ordered Mg0.5Zn0.5O (space group R-3m) | r2SCAN | unit-cell parameter a 2.996 Å | unit-cell parameter c 29.35 Å | density 5.312 g/cm^3 | average nearest-neighbor distance 2.110 Å | smallest first-neighbour distance of magnesium 2.094 Å | longest Mg–X distance (X = first-shell neighbor) 2.110 Å
Co2AlGe2 (space group P-3m1), -1% biaxial strain in the (0001) plane | r2SCAN | relative change in the (0001) interplanar spacing 0.588 %
Au3Mn2 (space group I4/mmm) | PBEsol (remark: not the ground state) | atomic volume 16 A^3/atom
bct In, +1.5% biaxial strain in the (100) plane | rev-vdW-DF2 | density of states within about 0.2 eV of the Fermi energy 0.448 states/eV per atom | ⟨vF⟩ 14.76 10⁵ m/s | orientationally averaged unscreened plasma frequency 9.932 eV | directionally averaged resistivity–mean free path product 7.639 10⁻¹⁶ Ω m² | half-trace of the in-plane stress tensor (compression negative) 0.900 GPa [experiment: unstrained In (I4/mmm): plasma energy 10.9 eV (unrestricted Drude plus two-Lorentz fit)]
Zr2AuAg (space group Pmmm) | HSE06 (remark: doubtful: it relaxed to a cell whose proportions differ from the given one's by over 8%; without LO-TO splitting) | ω_max(Γ) 193 cm^-1
NbVB8 (space group C2/m), at 12 GPa | CHGNet 0.3.0 (machine-learned potential) (remark: without LO-TO splitting) | ω_max(Γ) 921 cm^-1
GaAl3PAs3 (space group Amm2), +3% biaxial strain in the (001) plane, other dimensions held | PBEsol | calculated energy band gap 0.8 eV
CaAgGa2Si (space group Imm2) | r2SCAN | λep 0.361 | electron mean free path at 300 K 12.74 nm
Hf2CuB2 (space group Cmmm) | r2SCAN | λep 0.401 | electron mean free path at 300 K 7.762 nm
ScNaTe2 (space group R3m) | HSE06 | formation energy -1.3 eV/atom
NbMo (space group Cmmm) | r2SCAN | polycrystalline shear wave velocity 2.748 km s⁻¹ | θD^el 360.4 K [experiment: Nb0.5Mo0.5 (alloy, bcc, Im-3m): Debye temperature 380 K (calorimetric)]
V3CN2 (space group Ima2) | PBEsol | resistivity ρ at 300 K 25 μΩ·cm
ZrMo2NbN4 (space group P4/mmm) | r2SCAN | calculated energy band gap 0.0 eV
2H-SnS2 (space group P-3m1), -4.5% biaxial strain in the (0001) plane | r2SCAN+D3(BJ) | minimum optical phonon frequency ω_min at the Γ point (imaginary modes negative) 213.4 cm^-1 | average κL at 300 K 15.08 W m-1 K-1 | in-plane (⊥ c) lattice thermal conductivity at 300 K 21.93 W m-1 K-1 | orientation-averaged phonon thermal conductivity at 300 K for isotopically pure material 15.82 W m-1 K-1 [experiment: SnS2 (P-3m1): thermal conductivity 3.45 W/(m K) (nanostructure, 16 nm, in the basal plane, 295 K, microfabricated thermoelectric measurement platform)]
Ba2MgO3 (space group Immm) | MACE-MPA-0+D3(BJ) (machine-learned potential) (remark: without LO-TO splitting) | ω_max(Γ) 404 cm^-1
Y2Se3 (space group C2/m), +3% biaxial strain in the (001) plane | PET-OMat-S (machine-learned potential) (remark: without LO-TO splitting) | ω_max(Γ) 205 cm^-1